With GGA-PBEsol, we obtain for Fe3Rh3Si2Ge (space group P-6, hexagonal) a formation energy per atom of -0.40 eV per atom. Calculations on gamma-InSe (space group R3m) with PBE+D3(BJ) yield a formation energy per atom of -0.48 eV per atom. When it is measured, the formation enthalpy is -118 kJ/mol (powder, 298 K, standard enthalpy from Barin's thermochemical tables). Calculations on Al4SiO8 (space group C2/m, monoclinic) with MACE-MPA-0 (machine-learned potential) yield a formation energy per atom of -3.08 eV per atom. With r²SCAN, we obtain for Cd3Hg2S2Te3 (space group Cm) (remark: doubtful: it includes the strain energy of another functional's geometry) a formation energy per atom of -0.43 eV per atom. Calculations on a sheet of TiSnSe4 (space group P2/m) (1 layer) with LDA (remark: doubtful: it includes the strain energy of another functional's geometry) yield a formation energy per atom of -0.61 eV per atom. Calculations on YHfZrTi (space group Cm) with GGA-PBE yield a formation energy per atom of 0.13 eV per atom. With MACE-MPA-0 (machine-learned potential), we obtain for Ag2In3 (space group P-3m1, trigonal) a formation energy per atom of 0.00 eV per atom. Calculations on Cd4TeSSe2 (space group Cm, monoclinic) with r²SCAN yield a formation energy per atom of -0.69 eV per atom. Calculations on Ag3Sb (space group Pmmn, orthorhombic) with optB88-vdW (remark: doubtful: it includes the strain energy of another functional's geometry) yield a formation energy per atom of 0.05 eV per atom. Measurements on Ag3Sb (Pmmn) find a formation enthalpy of 0.841 kJ/mol (extrapolated from 350–500 K, at 298 K, by a solid-state galvanic cell). With PET-OMat-S (machine-learned potential), we obtain for TiPdSi2 (space group P21/m, monoclinic) a formation energy per atom of -0.49 eV per atom. With PET-OMAD-S+D3(BJ) (machine-learned potential), we obtain for Sc5InN6 (space group C2/m, monoclinic) a formation energy per atom of -1.84 eV per atom. Calculations on TaWO4 (space group Cmmm, orthorhombic) with GGA-PBEsol (remark: doubtful: it includes the strain energy of another functional's geometry) yield a formation energy per atom of -2.33 eV per atom. Calculations on ordered Sn0.75Si0.25S2 (space group C2, monoclinic) with r2SCAN+rVV10 (remark: doubtful: it includes the strain energy of another functional's geometry) yield a formation energy per atom of -0.51 eV per atom. With LDA, we obtain for ZrSi2O6 (space group C222, orthorhombic) (remark: doubtful: it includes the strain energy of another functional's geometry) a formation energy per atom of -3.22 eV per atom. With r²SCAN, we obtain for MgCdPb2O4 (space group I4mm) (remark: doubtful: it includes the strain energy of another functional's geometry) a formation energy per atom of -1.45 eV per atom. Calculations on CaGe2O5 (space group P-1) with revPBE+D3(BJ) (remark: doubtful: it includes the strain energy of another functional's geometry) yield a formation energy per atom of -2.11 eV per atom. With MACE-MPA-0 (machine-learned potential), we obtain for Ba2TiNbO6 (space group Fm-3m) a formation energy per atom of -3.09 eV per atom. Calculations on a sheet of 2H-WSSe (space group P63mc) (1 layer) with rev-vdW-DF2 (remark: doubtful: it includes the strain energy of another functional's geometry) yield a formation energy per atom of -0.68 eV per atom. Calculations on Ta2NbCN2 (space group Amm2, orthorhombic) with GGA-PBEsol yield a formation energy per atom of -1.03 eV per atom. Calculations on PbCdTe2 (space group R-3m, rhombohedral) with r²SCAN (remark: doubtful: it includes the strain energy of another functional's geometry) yield a formation energy per atom of -0.44 eV per atom. With PET-MAD-S 1.6 (machine-learned potential), we obtain for ZnSiN2 (space group P3m1, trigonal) a formation energy per atom of -0.68 eV per atom. With GGA-PBE, we obtain for Ni2Cu5 (space group C2/m, monoclinic) (remark: doubtful: it includes the strain energy of another functional's geometry) a formation energy per atom of 0.03 eV per atom. Calculations on Hf2ZrSe4Te2 (space group C2/m) with PET-MAD-S 1.6 (machine-learned potential) (remark: doubtful: it includes the strain energy of another functional's geometry) yield a formation energy per atom of -1.35 eV per atom. Calculations on KLiZnS2 (space group I-4m2) with PET-OMAD-S (machine-learned potential) yield a formation energy per atom of -1.15 eV per atom.